Simulation summary

Au-Bi compound Au₂Bi [Fd-3m, #227]
functional: r²SCAN+rVV10
volume per atom: 21.2 Å3/atom
experiment: volume 20.87 Å³/atom (diffraction)

PbIn8Ga16Al6SiO48 [C2], no spin
functional: r²SCANh
volume per atom: 11.1 Å3/atom

potassium titanium sulfide K₂TiS₃ [C2/c, #15]
functional: r²SCAN+rVV10
volume per atom: 25.9 Å3/atom

SbB₃O₆ [C2, #5]
functional: r²SCAN
volume per atom: 11.1 Å3/atom

lanthanum nickel oxide La₄NiO₈ [Cmmm, #65]
functional: r²SCAN+U
volume per atom: 13.8 Å3/atom

Zr8N5 [P-4m2]
functional: r²SCAN+rVV10
volume per atom: 14.9 Å3/atom

Ag₂MgGeTe₄ [I-42m, #121]
functional: HSE
volume per atom: 32.1 Å3/atom

copper fluoride CuF [Fm-3m, #225], spin-paired calculation
functional: PBE0
volume per atom: 11.8 Å3/atom